Task: estimate the PET-OMAD-S (machine-learned potential) result for the lead zirconium selenide PbZrSe3 (space group P63/mmc).
Answer: ΔHf -0.7 eV atom⁻¹

Q: What does DFT (PBEsol) give for the cadmium zinc tin oxide CdZnSnO4 (space group Imma) ((010) in-plane biaxial strain of +0.8%)?
A: The cell parameter a is 6.221 Å, the cell parameter along the b axis is 6.373 Å, the cell parameter along the c axis is 9.142 Å, the density is 6.606 g/cc, the ⟨dNN⟩ is 2.063 Å and the min. O–1NN distance is 1.977 Å.

Task: estimate the DFT (PBEsol) result for the tungsten molybdenum oxide W2MoO9 (space group P4/mmm).
Answer: volume 14 Å³ per atom

In experiments on Ta (Im-3m), the volume is 18.01 Å³/atom (diffraction).
Q: What does r2SCAN meta-GGA give for bcc Ta?
A: The volume is 18 Å³ per atom.

Task: estimate the SevenNet-0 (machine-learned potential) result for ordered Ba0.5Sr0.5NbO3 (space group P4/mmm) (remark: without LO-TO splitting).
Answer: top zone-centre optical mode 583 cm⁻¹

Q: What does DFT (PBE) give for Co10B4CTe (space group I422) (-3% (001) biaxial strain, out-of-plane dimension fixed) (remark: doubtful)?
A: The E_strain is 30.65 meV per atom.

Q: What does PET-OMat-S (machine-learned potential) give for wurtzite BeTe (space group P63mc) (+0.75% uniaxial strain along [11-20])?
A: The volume is 23 Å³ per atom.

Q: What does r2SCAN meta-GGA give for Li8GeO6 (space group P63cm)?
A: The Hill shear modulus is 56.83 GPa, the polycrystalline Young's modulus (Hill) is 138.3 GPa, the second-order elastic constant C11 is 153.2 GPa, the second-order elastic constant C12 is 46.72 GPa and the second-order elastic constant C13 is 46.46 GPa.

Task: estimate the r2SCAN meta-GGA result for ordered SnGe1.5Si0.5N4 (space group Cm) (uniaxial strain ε = +1.2% along [001]).
Answer: calculated direct gap Eg,dir 1.461 eV

Q: What does GLLB-SC give for the indium gallium nitride InGa2N3 (space group P3m1) (+3% (0001) biaxial strain, out-of-plane dimension fixed)?
A: The mh* (harmonic average over directions) is 0.309 mₑ.

Q: What does r2SCAN meta-GGA give for lanarkite-type Pb2MoO5 (uniaxial strain ε = +2% along [010]) (remark: doubtful)?
A: The electron effective mass m* is 1.12 mₑ.

Task: estimate the DFT (PBEsol) result for the zinc indium scandium oxide Zn3InScO6 (space group R3m) (+3% axial strain along [11-20] at fixed cross-section).
Answer: mh* (harmonic average over directions) 1.540 mₑ, E_strain 7.390 meV per atom and σ (uniaxial, tension positive) 6.543 GPa

Q: What does PBE+D3(BJ) give for ordered W0.5Mo0.5SeTe (space group P21/m) ((001) in-plane biaxial strain of +1.6%)?
A: The longest center-to-vertex distance in the Se coordination polyhedron is 2.693 Å and the out-of-plane strain normal to (001) is -2.178 %.

Task: estimate the GLLB-SC result for GaB3N2P2 (space group P3m1).
Answer: electron effective mass m* 0.05 mₑ

Q: What does DFT (PBEsol) give for Ti4InAlC2 (space group P-6m2) (+3% biaxial strain in the (0001) plane, other dimensions held)?
A: The ⟨dNN⟩ is 2.345 Å, the min. C–1NN distance is 2.128 Å and the longest center-to-vertex distance in the C coordination polyhedron is 2.143 Å.

Q: What does DFT (PBEsol) give for ordered W0.5Mo0.5Co3 (space group P-6m2)?
A: The ΔHf is -0.1 eV atom⁻¹.